Computed values

With PBEsol, we obtain for actinium oxide [C2/m, no. 12] a volume of 18.1 Å³ per atom. In experiments on Ac2O3 (P-3m1), the volume is 18.16 Å³/atom (diffraction).
Calculations on Pt3Cu2In3 [Cmcm] with r2SCAN yield a volume of 16.7 Å³ per atom.
Calculations on Cu₃PSe₃S [Cm, no. 8] with r2SCAN yield a magnetic moment of 0.00 μ_B/atom.
Calculations on SnSb₂Te₄ [R-3m, no. 166] (temperature: 600, bands: hse06, doping: 19) with Boltzmann transport with scattering in proportion to the density of states (r2SCAN's bands fitted to HSE06's, with spin-orbit coupling) yield a Seebeck coefficient α at 600 K for 10¹⁹ cm⁻³ electron doping with relaxation time τ ∝ 1/DOS of -64 uV/K and a thermopower at 600 K for 10¹⁹ cm⁻³ hole doping with a scattering rate proportional to the density of states of 76 uV/K.
With r2SCAN+rVV10, we obtain for BaSrErTaO6 [I-4] (no spin) a volume of 14.3 Å³ per atom.
Calculations on the SiTe₂O₈ (100) surface [P2, no. 3] with r2SCAN (remark: may be polar) yield a surface energy per unit area of 1.36 J m-2.
Calculations on Pt2Sn5 [R-3m] with r2SCAN, from the Fermi surface yield a directionally averaged Drude plasma energy of 4.98 eV.
With r2SCAN+rVV10, we obtain for Ba₂PN₃ [Cmce, no. 64] a D_calc of 5.83 g/cc, an energy above the lowest-energy combination of other phases of 37 meV per atom and an atomisation energy per atom of 4.88 eV atom⁻¹.
With r2SCAN+rVV10, we obtain for LiBeAl₃(NO₂)F₁₃ [R3m, no. 160] a bulk modulus B0 of 40 GPa.
Calculations on ordered Sn₀.₅Ge₀.₅S₂ [I-42m, no. 121] with G0W0 with spin-orbit coupling yield a calculated band-gap energy of 2.44 eV.
With HSE06, we obtain for ordered CdSe₁.₅S₀.₅ [Cm, no. 8] a calculated band-gap energy of 1.86 eV.
Calculations on GaAsSe [R-3m, no. 166] with r2SCAN+rVV10 yield a magnetic moment of 0.00 μ_B/atom.